In the lab, unstrained YAlO3 (P63/mmc) shows a volume of 12.34 Å³/atom (diffraction). GGA-PBEsol predicts that YAlO3 in P3m1 (-3% biaxial strain in the (0001) plane) has a volume of 11.7 Å³ per atom.
r²SCAN predicts that W₂Nb in Cmmm has a density of states within about 0.2 eV of the Fermi level of 0.418 states/eV per atom.
GGA-PBEsol gives TaMnRh₂ in P4/mmm a density of states within about 0.4 eV of the Fermi level of 0.828 states/eV per atom, a spin polarisation near the Fermi level of -21.30 %, a highest zone-centre vibration of the computed cell of 255.0 cm⁻¹ and a largest spin moment on one atom of 2.355 μB.
LDA gives MgPd₅ in Cmmm (4.5 GPa) a volume of 14.0 Å³ per atom.
HISS gives Ti₃Te in Pm-3m a computed band gap of 0.00 eV.
GGA-PBEsol predicts that NbMoGe₂ in Imm2 has a Poisson's ratio (Hill average) of 0.324, a longitudinal speed of sound in a polycrystal of 5.685 km/s, a transverse speed of sound in a polycrystal of 2.901 km/s and an elastic Debye temperature of 379.1 K.
HSE predicts that RhIr₂Al₄ in R-3m has a volume of 14.6 Å³ per atom.
PET-MAD-S 1.6 (machine-learned potential) gives ordered Cd₀.₅Zn₀.₅SiAs₂ in I-4 (biaxially strained by +2% in the (100) plane) a volume of 23.2 Å³ per atom.
As measured, HfCo2Al (Heusler) has a saturation moment per atom of 0.205 μB. LDA gives HfCo₂Al in I4/mmm a magnetic moment of 0.19 μB per atom.
optPBE-vdW gives KCdSbCl₆ in P312 ((0001) plane strained biaxially by -3%, remaining dimensions unchanged) (remark: without LO-TO splitting) a highest zone-center phonon of 253 cm⁻¹.
r2SCAN+rVV10 gives SrAuGe3 in I4mm a density of states within about 0.2 eV of the Fermi level of 0.227 states/eV per atom.
GGA-PBEsol predicts that Mg₄Mn₃RuAl₄ in Immm has a formation energy of 0.07 eV per atom.